1. perovskite RbMnF3 (Pm-3m): PBE+U largest spin moment on one atom 4.689 μB
2. monoclinic VHfSe4 (P2/m), +0.75% biaxial strain in the (100) plane: PBE+D3(BJ) largest spin moment on one atom 1.252 μB, energy relative to the unstrained cell 0.906 meV/atom, mean in-plane stress, positive in tension 0.949 GPa
3. orthorhombic SnMn2S4 (Cmmm), -1.2% biaxial strain in the (001) plane: r²SCAN largest spin moment on one atom 4.275 μB
4. CsMnF3 (Pm-3m), on the lattice of RbMnF3: WC largest spin moment on one atom 4.296 μB [measured: unstrained CsMnF3 (Pm-3m): ordered moment 4.77 μB (for Mn, 10 K, neutron powder diffraction)]
5. NiAs-type MnSe, +1% uniaxial strain along [1-100]: PBE largest spin moment on one atom 4.060 μB, energy relative to the unstrained cell 0.400 meV/atom, uniaxial stress, positive in tension 0.741 GPa
6. tetragonal AlFeLa2O6 (P4/mmm): RPBE (remark: doubtful) largest spin moment on one atom 2.177 μB
7. monoclinic VFeMn4O8 (C2/m): r²SCAN largest spin moment on one atom 4.510 μB
8. K2Ni2Nb4O13 (C2/m): PBE+U largest spin moment on one atom 1.790 μB